Calculated properties

SevenNet-l3i5 (machine-learned potential) predicts that Ir7Al (space group I4/mmm) (remark: without LO-TO splitting) has a top optical phonon of 255 cm⁻¹.
PBEsol gives tetragonal Bi2Pb4O (space group I4/mmm) a density of states within about 0.2 eV of the Fermi level of 0.244 states/eV per atom.
PBEsol gives orthorhombic ZnAuY (space group Pnma) a bulk modulus of 98 GPa.
HSE06+D3 predicts that WSe2 (space group P-6m2) (at 8 GPa) has a change in volume of -11.54 %.
EV93 gives Pt6Co5Si (space group Cmmm) a density of states within about 0.4 eV of the Fermi level of 0.982 states/eV per atom, a spin polarisation near the Fermi level of -66.47 % and a largest spin moment on one atom of 2.037 μB.
r2SCAN gives scheelite-type VLuO4 (space group I41/a) (biaxially strained by -1.2% in the (110) plane) an energy relative to the unstrained cell of 2.928 meV/atom and a mean in-plane stress, positive in tension of -2.859 GPa.
HSE06 predicts that monoclinic CdTi2I4 (space group C2/m) (biaxially strained by -0.8% in the (001) plane) has a computed band gap of 0.37 eV.
r²SCAN-L gives orthorhombic SnPb2SSe2 (space group Imm2) a computed smallest direct gap of 0.230 eV.
rVV10 predicts that tetragonal CFN (space group P4/nmm) (remark: doubtful) has a hole mass (harmonic mean over directions) of 2.483 m_e.
PBEsol gives tetragonal Cu3AsTe4 (space group I-42m) (applied [110]–[001] shear of +1.5%) a density of states within about 0.2 eV of the Fermi level of 0.376 states/eV per atom, an energy relative to the unstrained cell of 0.527 meV/atom and a shear stress of 0.418 GPa.
SOGGA gives CaYAg2Sn2 (space group P-3m1) a computed band gap of 0.00 eV.
PBEsol gives MgCd4Zn3S8 (space group P3m1) (-0.8% uniaxial strain along [0001]) a hole mass (harmonic mean over directions) of 0.463 m_e, an energy relative to the unstrained cell of 0.431 meV/atom and a uniaxial stress, positive in tension of -0.679 GPa.
When unstrained SnSrO3 (Pnma) is measured, the volume is 13.13 Å³/atom (diffraction). PBEsol gives tetragonal SnSrO3 (space group I4/mcm) (-1.2% uniaxial deformation along [110]) a volume of 13.2 Å³ per atom.
HSE06 gives SrHOF (space group P63mc) (+3% shear strain between [1-100] and [11-20]) (remark: doubtful) a hole mass (harmonic mean over directions) of 7.652 m_e.
LDA gives trigonal RhNaS2 (space group P-3m1) a lowest optical phonon at the zone centre (negative if imaginary) of 132.3 cm⁻¹.
HSEsol+SOC predicts that TlSe-type InGaSe2 (space group I4/mcm) (+1.2% biaxial strain in the (001) plane) has a volume of 25.3 Å³ per atom.
GFN1-xTB (tight binding) gives trigonal B4NP2As (space group P3m1) a shear modulus (Hill average) of 112.6 GPa, a Young's modulus (Hill average) of 281.4 GPa, an elastic constant C11 of 323.6 GPa, an elastic constant C12 of 141.9 GPa, an elastic constant C13 of 69.84 GPa and an elastic constant C33 of 482.6 GPa.
r2SCAN predicts that tetragonal TaP (space group I41md) (-1% uniaxial deformation along [001]) has an energy relative to the unstrained cell of 1.033 meV/atom and a uniaxial stress, positive in tension of -2.273 GPa.
PET-OMat-S (machine-learned potential) predicts that V2Sn (space group I4/mmm) has an energy of formation of -0.06 eV per atom.
r²SCAN+rVV10 predicts that monoclinic NiVCl4I2 (space group C2/m) has a net moment of 0.38 μB per atom.
HSE06 predicts that tetragonal Sn8InTlZn6Ba4 (space group I-42m) has a computed band gap of 0.00 eV.
PBEsol predicts that trigonal CoFeSi (space group P3m1) (biaxially strained by -1% in the (11-20) plane) has a density of states within about 0.2 eV of the Fermi level of 0.701 states/eV per atom, a spin polarisation near the Fermi level of -24.81 %, a largest spin moment on one atom of 2.570 μB and a mean in-plane stress, positive in tension of -4.503 GPa.
r2SCAN predicts that CuAu3Ag2In4Sn2 (space group Pmm2) (remark: doubtful: the k-mesh, or the interpolation on it, may be too coarse) has a density of states within about 0.4 eV of the Fermi level of 0.395 states/eV per atom and an energy relative to the Fmm2 order of 3.348 meV/atom.
PBEsol predicts that cubic AlAuPdHf (space group F-43m) has a density of states within about 0.2 eV of the Fermi level of 0.440 states/eV per atom, a mean Fermi velocity of 6.044 10⁵ m/s, a shear modulus (Hill average) of 15.14 GPa, a Young's modulus (Hill average) of 44.07 GPa, an elastic constant C11 of 175.5 GPa and an elastic constant C12 of 161.6 GPa.